DFT results

Measurements on unstrained BaIn2O4 (monoclinic, P21/c) find a band gap of 2.8 eV (powder, diffuse reflectance). Within TPSSh, BaIn2O4 (space group P21/m) (-1.6% biaxial strain in the (100) plane) is found to have a theoretical direct band gap of 3.502 eV.
Ba₂IrRhTa₂F₂ (space group P-4m2, No. 115) was studied in vdW-DF-cx (remark: doubtful: it includes the strain energy of another functional's geometry), where its enthalpy of formation equals -1.2 eV per atom.